Within PBEsol on HSE06 bands with spin–orbit coupling, rhombohedral TiGe<sub>3</sub>C<sub>4</sub> in R3m is found to have a mean mobility of electrons over crystal directions at 300 K of 152.7 cm² V⁻¹ s⁻¹, an electron mobility in the ab plane at 300 K of 217.5 cm² V⁻¹ s⁻¹, a c-axis electron mobility μ<sub>n</sub> (300 K) of 23.12 cm² V⁻¹ s⁻¹, a hole mobility at 300 K averaged over x, y and z of 135.7 cm² V⁻¹ s⁻¹, a hole mobility within the (001) plane at 300 K of 187.7 cm² V⁻¹ s⁻¹ and a c-axis hole mobility at 300 K of 31.53 cm² V⁻¹ s⁻¹.
Within PBEsol on HSE06 bands with spin–orbit coupling, Ba2AuAs in R3m is found to have a mean mobility of electrons over crystal directions at 300 K of 89.74 cm² V⁻¹ s⁻¹, an electron mobility in the ab plane at 300 K of 91.67 cm² V⁻¹ s⁻¹ and a c-axis electron mobility μ<sub>n</sub> (300 K) of 85.87 cm² V⁻¹ s⁻¹.
Within PBEsol on HSE06 bands with spin–orbit coupling, SnInAsSe in P3m1 is found to have a mean mobility of electrons over crystal directions at 300 K of 2895 cm² V⁻¹ s⁻¹, an electron mobility in the ab plane at 300 K of 2164 cm² V⁻¹ s⁻¹, a c-axis electron mobility μ<sub>n</sub> (300 K) of 4358 cm² V⁻¹ s⁻¹, a hole mobility at 300 K averaged over x, y and z of 493.3 cm² V⁻¹ s⁻¹, a hole mobility within the (001) plane at 300 K of 210.3 cm² V⁻¹ s⁻¹ and a c-axis hole mobility at 300 K of 1059 cm² V⁻¹ s⁻¹.
MgZnO2 in P4/mmm (at 10 GPa) was studied in PBEsol on HSE06 bands with spin–orbit coupling, where its mean mobility of electrons over crystal directions at 300 K equals 360.5 cm² V⁻¹ s⁻¹, its electron mobility in the ab plane at 300 K equals 361.2 cm² V⁻¹ s⁻¹ and its c-axis electron mobility μ<sub>n</sub> (300 K) equals 359.3 cm² V⁻¹ s⁻¹.
Within PBEsol on HSE06 bands with spin–orbit coupling, MgGa2GeN4 in I-4 is found to have a mean mobility of electrons over crystal directions at 300 K of 1267 cm² V⁻¹ s⁻¹, an electron mobility in the ab plane at 300 K of 1284 cm² V⁻¹ s⁻¹, a c-axis electron mobility μ<sub>n</sub> (300 K) of 1232 cm² V⁻¹ s⁻¹, a hole mobility at 300 K averaged over x, y and z of 49.90 cm² V⁻¹ s⁻¹, a hole mobility within the (001) plane at 300 K of 52.69 cm² V⁻¹ s⁻¹ and a c-axis hole mobility at 300 K of 44.32 cm² V⁻¹ s⁻¹.
tetragonal GeSi<sub>3</sub> in P-4m2 was studied in PBEsol on HSE06 bands with spin–orbit coupling (remark: doubtful), where its mean mobility of electrons over crystal directions at 300 K equals 1909 cm² V⁻¹ s⁻¹, its electron mobility in the ab plane at 300 K equals 1213 cm² V⁻¹ s⁻¹, its c-axis electron mobility μ<sub>n</sub> (300 K) equals 3302 cm² V⁻¹ s⁻¹, its hole mobility at 300 K averaged over x, y and z equals 978.4 cm² V⁻¹ s⁻¹, its hole mobility within the (001) plane at 300 K equals 984.5 cm² V⁻¹ s⁻¹ and its c-axis hole mobility at 300 K equals 966.4 cm² V⁻¹ s⁻¹.
Within PBEsol on HSE06 bands with spin–orbit coupling, cubic InIrTaLi in F-43m is found to have a mean mobility of electrons over crystal directions at 300 K of 174.7 cm² V⁻¹ s⁻¹ and a hole mobility at 300 K averaged over x, y and z of 149.8 cm² V⁻¹ s⁻¹.
orthorhombic Al<sub>2</sub>GaN<sub>3</sub> in Immm (-1.5% biaxial strain parallel to (010)) was studied in PBEsol on HSE06 bands with spin–orbit coupling, where its mean mobility of electrons over crystal directions at 300 K equals 480.4 cm² V⁻¹ s⁻¹, its electron mobility at 300 K averaged over directions in the strained plane equals 434.7 cm² V⁻¹ s⁻¹, its electron mobility perpendicular to the strained plane at 300 K equals 571.6 cm² V⁻¹ s⁻¹, its hole mobility at 300 K averaged over x, y and z equals 134.9 cm² V⁻¹ s⁻¹, its ⟨μ<sub>h</sub>⟩ in the strained plane (300 K) equals 168.9 cm² V⁻¹ s⁻¹ and its mobility of holes along the normal to the strained plane at T = 300 K equals 66.95 cm² V⁻¹ s⁻¹.
Within PBEsol on HSE06 bands with spin–orbit coupling, rhombohedral ZnMg<sub>3</sub>O<sub>4</sub> in R-3m (-1.5% [0001] uniaxial strain) is found to have a mean mobility of electrons over crystal directions at 300 K of 198.6 cm² V⁻¹ s⁻¹, a longitudinal electron mobility (parallel to stress, 300 K) of 203.0 cm² V⁻¹ s⁻¹ and a mean electron mobility transverse to the applied stress at 300 K of 196.4 cm² V⁻¹ s⁻¹.
hexagonal ZrSiC<sub>2</sub> in P6<sub>3</sub>mc was studied in PBEsol on HSE06 bands with spin–orbit coupling, where its mean mobility of electrons over crystal directions at 300 K equals 408.9 cm² V⁻¹ s⁻¹, its electron mobility in the ab plane at 300 K equals 612.8 cm² V⁻¹ s⁻¹, its c-axis electron mobility μ<sub>n</sub> (300 K) equals 1.181 cm² V⁻¹ s⁻¹, its hole mobility at 300 K averaged over x, y and z equals 217.6 cm² V⁻¹ s⁻¹, its hole mobility within the (001) plane at 300 K equals 320.7 cm² V⁻¹ s⁻¹ and its c-axis hole mobility at 300 K equals 11.31 cm² V⁻¹ s⁻¹.
ZrPtGe in F-43m (at 4.5 GPa) was studied in PBEsol on HSE06 bands with spin–orbit coupling, where its mean mobility of electrons over crystal directions at 300 K equals 68.25 cm² V⁻¹ s⁻¹ and its hole mobility at 300 K averaged over x, y and z equals 187.1 cm² V⁻¹ s⁻¹.
trigonal InNaSe<sub>2</sub> in P-3m1 was studied in PBEsol on HSE06 bands with spin–orbit coupling, where its mean mobility of electrons over crystal directions at 300 K equals 391.8 cm² V⁻¹ s⁻¹, its electron mobility in the ab plane at 300 K equals 422.2 cm² V⁻¹ s⁻¹, its c-axis electron mobility μ<sub>n</sub> (300 K) equals 331.0 cm² V⁻¹ s⁻¹, its hole mobility at 300 K averaged over x, y and z equals 14.32 cm² V⁻¹ s⁻¹, its hole mobility within the (001) plane at 300 K equals 20.09 cm² V⁻¹ s⁻¹ and its c-axis hole mobility at 300 K equals 2.795 cm² V⁻¹ s⁻¹.
rhombohedral IrRbSe<sub>2</sub> in R3m was studied in PBEsol on HSE06 bands with spin–orbit coupling, where its mean mobility of electrons over crystal directions at 300 K equals 177.0 cm² V⁻¹ s⁻¹, its electron mobility in the ab plane at 300 K equals 221.6 cm² V⁻¹ s⁻¹, its c-axis electron mobility μ<sub>n</sub> (300 K) equals 87.82 cm² V⁻¹ s⁻¹, its hole mobility at 300 K averaged over x, y and z equals 20.41 cm² V⁻¹ s⁻¹, its hole mobility within the (001) plane at 300 K equals 26.18 cm² V⁻¹ s⁻¹ and its c-axis hole mobility at 300 K equals 8.879 cm² V⁻¹ s⁻¹.
Within PBEsol on HSE06 bands with spin–orbit coupling, half-Heusler YPdSb in F-43m (-2.4% biaxial strain in the (001) plane) is found to have a mean mobility of electrons over crystal directions at 300 K of 138.8 cm² V⁻¹ s⁻¹, an electron mobility at 300 K averaged over directions in the strained plane of 116.2 cm² V⁻¹ s⁻¹, an electron mobility perpendicular to the strained plane at 300 K of 184.0 cm² V⁻¹ s⁻¹, a hole mobility at 300 K averaged over x, y and z of 1867 cm² V⁻¹ s⁻¹, a ⟨μ<sub>h</sub>⟩ in the strained plane (300 K) of 1831 cm² V⁻¹ s⁻¹ and a mobility of holes along the normal to the strained plane at T = 300 K of 1940 cm² V⁻¹ s⁻¹.
ScIn2AlN4 in C2/m was studied in PBEsol on HSE06 bands with spin–orbit coupling, where its mean mobility of electrons over crystal directions at 300 K equals 852.3 cm² V⁻¹ s⁻¹ and its hole mobility at 300 K averaged over x, y and z equals 121.0 cm² V⁻¹ s⁻¹.
tetragonal HfZnN<sub>2</sub> in I-42d was studied in PBEsol on HSE06 bands with spin–orbit coupling, where its mean mobility of electrons over crystal directions at 300 K equals 196.5 cm² V⁻¹ s⁻¹, its electron mobility in the ab plane at 300 K equals 197.7 cm² V⁻¹ s⁻¹, its c-axis electron mobility μ<sub>n</sub> (300 K) equals 194.0 cm² V⁻¹ s⁻¹, its hole mobility at 300 K averaged over x, y and z equals 23.64 cm² V⁻¹ s⁻¹, its hole mobility within the (001) plane at 300 K equals 22.70 cm² V⁻¹ s⁻¹ and its c-axis hole mobility at 300 K equals 25.52 cm² V⁻¹ s⁻¹.
Within PBEsol on HSE06 bands with spin–orbit coupling, trigonal MgLiNaSe<sub>2</sub> in P3m1 is found to have a mean mobility of electrons over crystal directions at 300 K of 143.5 cm² V⁻¹ s⁻¹, an electron mobility in the ab plane at 300 K of 152.1 cm² V⁻¹ s⁻¹ and a c-axis electron mobility μ<sub>n</sub> (300 K) of 126.4 cm² V⁻¹ s⁻¹.
half-Heusler PdScSb (+1% biaxial strain parallel to (001)) was studied in PBEsol on HSE06 bands with spin–orbit coupling, where its mean mobility of electrons over crystal directions at 300 K equals 109.7 cm² V⁻¹ s⁻¹, its electron mobility at 300 K averaged over directions in the strained plane equals 143.3 cm² V⁻¹ s⁻¹, its electron mobility perpendicular to the strained plane at 300 K equals 42.51 cm² V⁻¹ s⁻¹, its hole mobility at 300 K averaged over x, y and z equals 702.9 cm² V⁻¹ s⁻¹, its ⟨μ<sub>h</sub>⟩ in the strained plane (300 K) equals 727.0 cm² V⁻¹ s⁻¹ and its mobility of holes along the normal to the strained plane at T = 300 K equals 654.8 cm² V⁻¹ s⁻¹.
BaP3 in C2/m was studied in PBEsol on HSE06 bands with spin–orbit coupling, where its mean mobility of electrons over crystal directions at 300 K equals 70.63 cm² V⁻¹ s⁻¹, its electron mobility at 300 K averaged over directions in the strained plane equals 86.64 cm² V⁻¹ s⁻¹, its electron mobility perpendicular to the strained plane at 300 K equals 38.62 cm² V⁻¹ s⁻¹, its hole mobility at 300 K averaged over x, y and z equals 18.88 cm² V⁻¹ s⁻¹, its ⟨μ<sub>h</sub>⟩ in the strained plane (300 K) equals 24.87 cm² V⁻¹ s⁻¹ and its mobility of holes along the normal to the strained plane at T = 300 K equals 6.898 cm² V⁻¹ s⁻¹.
When Al0.5Ga0.5N (alloy, P63mc) is measured, the electron mobility is 33.6 cm²/(V s) (film, doped, 1.4e+18 carriers per cm³, 295 K, Hall mobility, van der Pauw Hall effect). Within PBEsol on HSE06 bands with spin–orbit coupling, rhombohedral AlGaN<sub>2</sub> in R3m (+1% [11-20] uniaxial strain) (remark: doubtful: the differences between the cells may be largely numerical noise or rounding) is found to have a mean mobility of electrons over crystal directions at 300 K of 1460 cm² V⁻¹ s⁻¹ and a longitudinal electron mobility (parallel to stress, 300 K) of 1555 cm² V⁻¹ s⁻¹.
Experimentally, unstrained GaN (P63mc) has an electron mobility of 1300 cm²/(V s) (bulk). Experimentally, unstrained GaN (hexagonal, P63mc) has a hole mobility of 10 cm²/(V s) (300 K). Within PBEsol on HSE06 bands with spin–orbit coupling, GaN (+2.4% [11-20] uniaxial strain) is found to have a mean mobility of electrons over crystal directions at 300 K of 1751 cm² V⁻¹ s⁻¹, a longitudinal electron mobility (parallel to stress, 300 K) of 1863 cm² V⁻¹ s⁻¹, a mean electron mobility transverse to the applied stress at 300 K of 1694 cm² V⁻¹ s⁻¹, a hole mobility at 300 K averaged over x, y and z of 97.52 cm² V⁻¹ s⁻¹, a μ<sub>p</sub> (∥ stress, 300 K) of 58.49 cm² V⁻¹ s⁻¹ and a mean hole mobility transverse to the applied stress at 300 K of 117.0 cm² V⁻¹ s⁻¹.
tetragonal TiSiC<sub>2</sub> in P-4m2 (under an applied pressure of 1.5 GPa) was studied in PBEsol on HSE06 bands with spin–orbit coupling (remark: doubtful: the differences between the cells may be largely numerical noise or rounding), where its mean mobility of electrons over crystal directions at 300 K equals 981.8 cm² V⁻¹ s⁻¹, its electron mobility in the ab plane at 300 K equals 633.0 cm² V⁻¹ s⁻¹ and its c-axis electron mobility μ<sub>n</sub> (300 K) equals 1679 cm² V⁻¹ s⁻¹.
zinc-blende BeS in F-43m (+2% [001] uniaxial strain) was studied in PBEsol on HSE06 bands with spin–orbit coupling, where its mean mobility of electrons over crystal directions at 300 K equals 519.1 cm² V⁻¹ s⁻¹, its longitudinal electron mobility (parallel to stress, 300 K) equals 653.4 cm² V⁻¹ s⁻¹, its mean electron mobility transverse to the applied stress at 300 K equals 451.9 cm² V⁻¹ s⁻¹, its hole mobility at 300 K averaged over x, y and z equals 163.7 cm² V⁻¹ s⁻¹, its μ<sub>p</sub> (∥ stress, 300 K) equals 166.3 cm² V⁻¹ s⁻¹ and its mean hole mobility transverse to the applied stress at 300 K equals 162.3 cm² V⁻¹ s⁻¹.
GeSiC2 in P-6m2 was studied in PBEsol on HSE06 bands with spin–orbit coupling, where its mean mobility of electrons over crystal directions at 300 K equals 176.1 cm² V⁻¹ s⁻¹, its electron mobility in the ab plane at 300 K equals 238.4 cm² V⁻¹ s⁻¹, its c-axis electron mobility μ<sub>n</sub> (300 K) equals 51.34 cm² V⁻¹ s⁻¹, its hole mobility at 300 K averaged over x, y and z equals 65.72 cm² V⁻¹ s⁻¹, its hole mobility within the (001) plane at 300 K equals 91.67 cm² V⁻¹ s⁻¹ and its c-axis hole mobility at 300 K equals 13.84 cm² V⁻¹ s⁻¹.